Calculated properties

Q: What does r2SCAN+rVV10 give for FeAlSb (space group P3m1)?
A: The volume is 18 Å³/atom.

Q: What does DFT-r2SCAN give for CuAl2-type iron distannide?
A: The volume is 19 Å³/atom.
When it is measured, the volume is 18.92 Å³/atom (295 K, diffraction).

Task: estimate the optB86b-vdW result for CuGeSbS$_4$ (space group R3c, rhombohedral).
Answer: volume 25 Å³/atom

Task: estimate the r2SCAN+rVV10 result for Bi$_2$PtO$_6$ (space group P6$_3$/mcm, hexagonal).
Answer: volume 17 Å³/atom

Q: What does PBE0 give for alpha-diboron trioxide (space group P3$_1$21, trigonal)?
A: The volume is 9 Å³/atom.
In experiments on B2O3 (P3121), the volume is 9.05 Å³/atom (diffraction).

Task: estimate the DFT-r2SCAN result for Ni$_2$AlZr$_2$N$_5$ (space group Pc, monoclinic).
Answer: volume 11 Å³/atom

Task: estimate the DFT (LDA) result for Nb$_3$CrMn$_2$Ge$_3$ (space group Amm2, orthorhombic).
Answer: volume 14 Å³/atom

Q: What does r2SCAN+rVV10 give for Ti$_2$Au$_5$As$_2$ (space group C2/m, monoclinic)?
A: The volume is 18 Å³/atom.

Q: What does r2SCAN+rVV10 give for InSb$_2$Se$_3$ (space group P$\bar{3}$m1, trigonal)?
A: The volume is 28 Å³/atom.

Task: estimate the r2SCAN+rVV10 result for LaCo2As3 (space group Pbcm).
Answer: volume 17 Å³/atom

Task: estimate the r2SCAN+rVV10 result for MgSi$_2$Se$_5$ (space group C222$_1$, orthorhombic).
Answer: volume 25 Å³/atom

Q: What does DFT-r2SCAN give for Fe$_3$C$_4$H$_6$S$_3$ (space group C2/m, monoclinic)?
A: The volume is 14 Å³/atom.

Q: What does DFT-HSE06 give for NaMn$_3$AlO$_8$ (space group R$\bar{3}$m, rhombohedral)?
A: The volume is 10 Å³/atom.

Q: What does DFT-r2SCAN give for Sr$_5$As$_2$S$_2$ (space group P2$_1$/c, monoclinic)?
A: The volume is 30 Å³/atom.

Q: What does r2SCAN+rVV10 give for Ru$_2$WO$_7$ (space group P2$_1$, monoclinic)?
A: The volume is 11 Å³/atom.

Task: estimate the DFT-r2SCAN result for ZrTi2NbMoN5 (space group R3m).
Answer: volume 10 Å³/atom

Task: estimate the DFT-r2SCAN result for ThCoSi (space group I4$_1$md, tetragonal).
Answer: volume 19 Å³/atom

Task: estimate the DFT-r2SCAN result for NbSiO$_4$ (space group I4/mcm, tetragonal).
Answer: volume 9 Å³/atom

Q: What does r2SCAN+rVV10 give for CuGe$_2$Sb$_2$ (space group P$\bar{3}$m1, trigonal)?
A: The volume is 23 Å³/atom.

Task: estimate the DFT-HSE06 result for CoFe$_3$In$_3$SnO$_{12}$ (space group P6$_3$mc, hexagonal).
Answer: volume 12 Å³/atom

Q: What does DFT-r2SCAN give for YV$_6$W (space group P4/nmm, tetragonal)?
A: The volume is 16 Å³/atom.

Q: What does DFT-r2SCAN give for OsNbO$_4$ (space group P2$_1$/c, monoclinic)?
A: The volume is 11 Å³/atom.

Task: estimate the r2SCAN+U result for CaCu$_2$(BO$_3$)$_2$ (space group I$\bar{4}$2m, tetragonal).
Answer: volume 11 Å³/atom

Task: estimate the r2SCAN+rVV10 result for La$_2$Te$_3$ (dilanthanum tritelluride) (space group Pnma, orthorhombic).
Answer: volume 34 Å³/atom